Calculated properties

According to GW (G0W0 from PBEsol), Mo2S3Se in P3m1 has a calculated energy gap of 1.01 eV. Experimentally, Mo2S3Se (alloy, P63/mmc) has an optical gap of 1.79 eV (1 layer, photoluminescence).
According to PBE+D3(BJ), In4TeSe2S in P3m1 (remark: doubtful: the gap is so narrow that the bands may be inverted) has a harmonic mean of the directional hole effective masses of 0.183 m0.